DFT results

According to r2SCAN, IrRuGe2 (space group Pmc21) has a total EPC strength λ of 0.369 and an electronic mean free path at T = 300 K of 4.698 nm.
At the PBEsol level, Heusler Zn2AgAu shows a total EPC strength λ of 0.429 and an electronic mean free path at T = 300 K of 13.80 nm.
At the r2SCAN level, Ti2TaAu (space group Ama2) shows a total EPC strength λ of 0.434 and an electronic mean free path at T = 300 K of 3.999 nm.
According to r2SCAN, MoZr4 (space group C2/m) (in the Ta4Mo lattice) has a total EPC strength λ of 1.508 and an electronic mean free path at T = 300 K of 1.712 nm.
At the PBEsol level, LiAg2Ge (space group Fm-3m) shows a total EPC strength λ of 0.435 and an electronic mean free path at T = 300 K of 10.51 nm.
According to PBEsol, InBaGe (space group C2/m) (remark: doubtful) has a total EPC strength λ of 0.179 and an electronic mean free path at T = 300 K of 16.10 nm.
According to r2SCAN, WVTaSi6 (space group Fmm2) has a total EPC strength λ of 0.232 and an electronic mean free path at T = 300 K of 12.51 nm.
In experiments on unstrained Al (Fm-3m), the electron–phonon coupling constant is 0.4 (approximate). According to r2SCAN, Al (aluminium) (space group Fm-3m) (+2.25% [001]/[110] shear strain) has a total EPC strength λ of 0.380 and an electronic mean free path at T = 300 K of 26.77 nm.
According to r2SCAN, Al3Ti2 (space group Fdd2) has a total EPC strength λ of 0.246 and an electronic mean free path at T = 300 K of 6.765 nm.
At the PBEsol level, Ti6ZnSn (space group Pm-3) (on the lattice of Ti6ZnGa) shows a total EPC strength λ of 0.544 and an electronic mean free path at T = 300 K of 2.340 nm.
As measured, unstrained Mo (bcc, Im-3m) has an electron–phonon coupling constant of 0.41 (by McMillan's formula, from McMillan equation with mu* = 0.13). At the PBEsol level, Mo (space group Im-3m) (+0.8% biaxial strain in the (110) plane) shows a total EPC strength λ of 0.433 and an electronic mean free path at T = 300 K of 12.46 nm.
According to PBEsol, Al2Ti (space group Cmcm) has a total EPC strength λ of 0.426 and an electronic mean free path at T = 300 K of 4.734 nm.
At the r2SCAN level, NiRuMo2 (space group Pmmm) shows a total EPC strength λ of 0.677 and an electronic mean free path at T = 300 K of 5.175 nm.
At the r2SCAN level, Zr2VTiSi4 (space group Pm) shows a total EPC strength λ of 0.293 and an electronic mean free path at T = 300 K of 5.608 nm.
According to r2SCAN, Al4NiRhRu2 (space group Pmm2) (under uniaxial strain of -1% in the [100] direction) has a total EPC strength λ of 0.098 and an electronic mean free path at T = 300 K of 36.56 nm.
In experiments on Nb3Mo (alloy, Im-3m), the electron–phonon coupling constant is 0.573 (by McMillan's formula, McMillan formula). According to r2SCAN, Nb3Mo (space group Cmcm) has a total EPC strength λ of 0.778 and an electronic mean free path at T = 300 K of 4.574 nm.